Computed values

crystal & symmetry & case & method & remark & result & lab value \\
\hline
Be$_8$Sn$_7$CAs$_{12}$P$_4$ & P1 & (2 -1 0)-oriented surface & r²SCAN & may be polar & surface energy γ 0.86 J/m² & - \\
Sr$_4$Ti$_3$O$_{10}$ & I4/mmm & - & HSE & - & calculated E$_g$ 3.38 eV & Sr4Ti3O10 (I4/mmm): band gap 3.39 eV (film, 49.3 nm, in the basal plane, ellipsometry and reflectivity) \\
Ga$_2$SiS & P-4m2 & - & r²SCAN & - & ρ 3.83 g/cc; E$_{hull}$ (compound itself excluded from the hull) 77 meV/atom; cohesive energy (E$_{coh}$) 3.63 eV atom⁻¹ & - \\
ordered Zr$_{0.25}$Ti$_{0.75}$N & R-3m & - & r²SCAN & - & enthalpy of formation -1.91 eV atom⁻¹ & - \\
V6PdGa & Pm-3 & (100) surface & r²SCAN & - & O adsorption energy (r2SCAN) -2.705 eV & - \\
Rb$_3$K$_3$Se$_2$S$_4$ & P-62m & - & r²SCAN+rVV10 & - & STH level depth 0.88 eV; energy gain upon hole self-trapping 0.335 eV & - \\
MgGa$_2$SiN$_4$ & I-42m & - & HSE & - & net spin moment 0.00 μB per atom & - \\
FePt$_2$ & I4$_1$/amd & - & r²SCAN & - & ρ 17.10 g/cc; E$_{hull}$ (compound itself excluded from the hull) 4 meV/atom; cohesive energy (E$_{coh}$) 5.63 eV atom⁻¹; DOS at the Fermi level 0.65 per eV per atom & - \\